First-principles data

Task: estimate the r²SCAN result for Mn2Pd3Pt in Cmmm.
Answer: 450 nm reflectance 61 %, 550 nm reflectance 59 %, 633 nm reflectance 58 % and 650 nm reflectance 58 %

Q: What does r²SCAN give for Ga5Au3La2 in Ibam?
A: The dNN(Au–Ga) is 2.52 Å and the dNN(La–Ga) is 3.29 Å.

Task: estimate the r²SCAN+rVV10 result for LiNaRb2Te2 in Ibam.
Answer: hole effective mass along a 1.0 m_e, c-axis hole mass mh,c 1.1 m_e and hole mass along the b-axis 22 m_e

Task: estimate the r²SCAN result for Pt5IrFe6 in Immm.
Answer: magnitude of the Fe spin magnetic moment with spin-orbit coupling 3.31 μB

Task: estimate the r²SCAN result for La3Pd7Sb4 in C2/m.
Answer: formation energy from the elements -0.96 eV/atom

Task: estimate the r²SCAN result for ThP7 in P212121.
Answer: 6d-projected electron count per Th site in the occupied bands 2.6, normalized first moment of the occupied Th 6d projected density of states about EF -4.37 eV, 5f-projected electron count per Th site in the occupied bands 0.6, normalized first moment of the occupied Th 5f projected density of states about EF -2.50 eV, 3p-projected electron count per P site in the occupied bands 3.4 and normalized first moment of the occupied P 3p projected density of states about EF -4.74 eV

Q: What does r²SCAN+rVV10 give for Ag2RbBr3 in Cmcm?
A: The formation energy from the elements is -0.92 eV/atom.

Task: estimate the r²SCAN result for Fe3Mn9Y in C2/m.
Answer: 4d-projected local density of states at the Fermi level per eV per yttrium atom 0.77, 3d-projected local density of states at the Fermi level per eV per manganese atom 0.44 and 3d-projected local density of states at the Fermi level per eV per iron atom 0.60

Q: What does r²SCAN+rVV10 give for Al2Ba3Te6 in C2/c?
A: The Al-site Vzz is -1.23 ×10²¹ V/m², the Al quadrupolar asymmetry parameter ηQ is 0.74, the absolute value of eQV_zz/h at the aluminum nucleus is 4.37 MHz and the highest NQR transition frequency for Al is 1.21 MHz.

Q: What does HSE give for La2NiO4 in Cmce?
A: The largest sphere-integrated Ni moment magnitude is 1.64 μB.
In the lab, it shows an ordered moment of 1.7 μB (for Ni, roughly, by neutron diffraction).

Task: estimate the r²SCAN result for Ir5Sc in Cmmm.
Answer: 3d-projected electron count per Sc site in the occupied bands 2.0, normalized first moment of the occupied Sc 3d projected density of states about EF -2.89 eV, 5d-projected electron count per Ir site in the occupied bands 7.9 and normalized first moment of the occupied Ir 5d projected density of states about EF -3.44 eV

Task: estimate the r²SCAN result for Ir5Rh4Cr4 in I4/m.
Answer: maximum integrated spin magnetization within an atomic sphere 2.61 μB and E(best non-AM order) − E(best AM order) -203 meV per magnetic atom